Calculated properties

* Sc$_{3}$TeSe$_{2}$ (space group P-3m1): PBE+D3(BJ) crystal density 4.982 g/cc, average distance from each atom to its closest neighbor 2.688 Å, lattice parameter a 3.855 Å, cell length c 21.78 Å, average distance from the Sc site to its 6 nearest neighbors 2.860 Å
* InN (space group F-43m), -1.5% uniaxial deformation along [110]: PET-OMat-S (machine-learned potential) (remark: without LO-TO splitting) highest-frequency Γ mode without LO–TO splitting 443 1/cm [experiment: InN (F-43m): highest zone-centre phonon = 457 cm⁻¹ (film, Raman scattering)]